DFT results

LDA gives InGaN2 (P3m1, #156) a volume per atom of 13.2 Å³ per atom.

PET-OMAD-S (machine-learned potential) predicts that ZnTe (F-43m) (at 1.5 GPa) has an isotropic shear modulus μ (Hill approximation) of 23.26 GPa, an isotropic Young's modulus in the Voigt–Reuss–Hill (VRH) scheme of 61.17 GPa, a C11 of 74.18 GPa, a C12 of 45.46 GPa, a C44 of 32.14 GPa and a Poisson's ratio (Voigt–Reuss–Hill average) of 0.315. Experimentally, ZnTe (F-43m) at ambient pressure has a shear modulus of 23 GPa (polycrystal, 298 K), a Young's modulus of 61.1 GPa and a Poisson's ratio of 0.3. Experimentally, ZnTe (cubic, F-43m) at ambient pressure has a C11 of 72.2 GPa, a C12 of 40.7 GPa and a C44 of 31.1 GPa (single crystal, 298 K).

LDA predicts that TiW3 (Cmmm) has a N(E) within ~0.2 eV of E_F of 0.777 states/eV per atom and a Fermi-surface average of v_F of 4.711 10⁵ m/s.

optB88-vdW gives rock-salt scandium arsenide a volume per atom of 20.7 Å³ per atom. In the lab, ScAs (Fm-3m) shows a volume of 20.39 Å³/atom (diffraction).

PBEsol predicts that Nowotny–Juza LiMgAs (5 GPa) has a volume per atom of 17.9 Å³ per atom.

SevenNet-0 (machine-learned potential) predicts that CsAu (Pm-3m) (+2.4% biaxial strain in the (110) plane) has a strain energy of 2.571 meV per atom and a direction-averaged in-plane stress σ_ip (positive for tension) of 0.386 GPa.

PBEsol gives hcp scandium (P63/mmc, #194) a Debye characteristic temperature from elastic data of 379.2 K. When it is measured, the Debye temperature is 360 K (calorimetric, low-temperature limit).

PBEsol predicts that Ca3NSb (Pm-3m, #221) has a volume per atom of 22.3 Å³ per atom. In the lab, Ca3NSb (Pm-3m) shows a volume of 22.87 Å³/atom (diffraction).

LDA predicts that AgCuAl (F-43m) has a lowest optical-branch frequency at the BZ center (negative for an imaginary mode) of 180.4 cm^-1.

r2SCAN gives NbW2 (I4/mmm, #139) a ρ_0λ within the basal plane of 9.131 10⁻¹⁶ Ω m² and a bulk resistivity × MFP, c direction of 11.20 10⁻¹⁶ Ω m².

SCAN gives LaSnPb2 (P4/mmm, #123) a heat of formation of -0.63 eV atom⁻¹.

PET-OMAD-S (machine-learned potential) gives alpha-chromium metal (6 GPa) a volume per atom of 10.8 Å³ per atom. In the lab, Cr (Im-3m) at ambient pressure shows a volume of 11.99 Å³/atom (diffraction).